First-principles data

| compound | space group | system | functional | remark | result | experiment |
|---|---|---|---|---|---|---|
| ordered InP₀.₅As₀.₅ | R3m, #160 | - | r²SCAN | - | volume 27 Å³/atom | - |
| AlWNbC | P-6m2, #187 | under 8 GPa | PBEsol | - | volume 13 Å³/atom | - |
| ordered Al₁.₅Ga₀.₅O₃ | R32, #155 | - | PBE0@PBE | - | calculated band gap 7.4 eV | Al1.5Ga0.5O3 (alloy, R-3c): band gap 7.88 eV (film, XPS energy-loss onset) |
| VNbTaN₃ | P3m1, #156 | [0001] axis strained uniaxially by +1.5% | LDA | - | volume 10 Å³/atom | - |
| MoMnN₂ | P-6m2, #187 | under 3 GPa | LDA | - | density of states within about 0.4 eV of the Fermi level 0.430 states/eV per atom; largest spin moment on one atom 2.386 μB | - |
| NaBiCl₄ (sodium tetrachlorobismuthate) | - | two-dimensional crystal, ε_biax = +1% in plane | PBEsol+D3 | - | ionization potential 7.5 eV | - |
| GaAl3N4 | Pm | - | PET-MAD-S 1.6 (machine-learned potential) | - | volume 11 Å³/atom | - |
| BiSBr (bismuth thiobromide) | - | two-dimensional crystal, ε_biax = +1.5% in plane | HSEsol | - | calculated smallest direct gap 2.265 eV | - |
| ordered Al₀.₂₅Ga₀.₇₅BNP | P-6m2, #187 | - | PBE+D3(BJ) | - | lattice constant a 6.377 Å; lattice constant c 6.663 Å; density 3.250 g/cm³; mean distance to the nearest neighbour 1.834 Å; shortest distance from Ga to its first shell of neighbours 1.850 Å; longest distance from Ga to its first shell of neighbours 1.854 Å | - |
| AgNa₄Cl₅ | Immm, #71 | [010] axis strained uniaxially by -1.5% | PBE | - | calculated band gap 2.6 eV | - |
| MnS₂ (manganese disulphide) | Fd-3m, #227 | - | HSE06 | - | magnetic moment 1.0 μB/atom | - |
| Ti₃C₂Si MAX phase | - | - | PBEsol | - | bulk modulus 197 GPa | bulk modulus 185.6 GPa |
| ordered Ge₀.₅Si₀.₅O₂ | I-4, #82 | +2.4% (110) biaxial strain | LDA | - | calculated smallest direct gap 4.629 eV | - |
| NiFeB₂ | Imma, #74 | - | MACE-MPA-0 (machine-learned potential) | - | volume 8 Å³/atom | - |
| delafossite CuInO2 | R-3m | -1% uniaxial strain along [0001] | PBE | without LO-TO splitting | highest zone-center phonon 637 cm-1 | unstrained CuInO2 (3-layer polytype, R-3m): highest zone-centre phonon 678 cm⁻¹ (powder, Raman) |
| W (wolfram) | Im-3m, #229 | - | PBE | - | volume 16 Å³/atom | volume 15.85 Å³/atom (298 K, diffraction) |
| SiO₂ (silicon(IV) oxide) | Pna2₁, #33 | [001] axis strained uniaxially by +3% | PW91 | - | hole mass (harmonic mean over directions) 2.268 m_e | - |
| MgHg2Zn3Se6 | P31m | - | LDA | - | formation energy -0.6 eV/atom | - |
| Ga₂In₄P₃Sb₃ | Cm, #8 | +1.6% biaxial (001) strain at constant perpendicular cell length | LDA | - | calculated band gap 0.0 eV | - |
| rhombohedral elemental antimony | R-3m, #166 | +2.25% biaxial (11-20) strain at constant perpendicular cell length | PET-MAD-S 1.6 (machine-learned potential) | - | energy relative to the unstrained cell 7.306 meV/atom; mean in-plane stress, positive in tension 1.603 GPa | - |
| LiSbS₂ | P-3m1, #164 | - | PBE | without LO-TO splitting | highest zone-center phonon 318 cm-1 | - |
| SnF₂ (tin difluoride) | Fm-3m, #225 | - | PBEsol | - | density 5.338 g/cm³; mean distance to the nearest neighbour 2.511 Å; lattice constant a 5.799 Å; shortest distance from Sn to another atom 2.511 Å | SnF2 (C2/c): density 4.85 g/cm³ (293 K) |
| NbV₂ | P-3m1, #164 | same cell size and shape as Ti₂Nb | PBE | - | density of states within about 0.2 eV of the Fermi level 2.094 states/eV per atom; spin polarisation near the Fermi level 1.83 %; largest spin moment on one atom 0.549 μB | - |
| D022 TaAl3 | I4/mmm | - | MACE-MPA-0 (machine-learned potential) | - | formation energy -0.3 eV/atom | formation enthalpy -95.3 kJ/mol, or -0.247 eV/atom (298 K, Knudsen effusion mass spectrometry) |
| ordered Ba₀.₇₅Sr₀.₂₅Si₂ | Cmmm, #65 | - | PBEsol | - | formation energy -0.4 eV/atom | - |
| ZnPbSe₂ | R-3m, #166 | - | LDA | - | bulk modulus 72 GPa | - |
| Ti₂SnPb₃O₉ | Cmmm, #65 | under 3 GPa | r²SCAN | - | calculated smallest direct gap 2.761 eV | - |
| Hg₆SeTe₅ | P3m1, #156 | - | MACE-MPA-0 (machine-learned potential) | - | volume 36 Å³/atom | - |
| HfNb3O8 | Pmmm | -0.8% biaxial strain in the (001) plane | r²SCAN | - | volume 12 Å³/atom | - |
| chalcopyrite magnesium silicon diphosphide | - | - | PBE | - | static dielectric constant 11 | - |
| Co4NiSi10 | Immm | - | AM05 | - | calculated band gap 0.0 eV | - |
| spinel nickel orthogermanate | - | - | PBE+U | - | lattice constant a 8.313 Å | a = 8.216 Å (spinel) |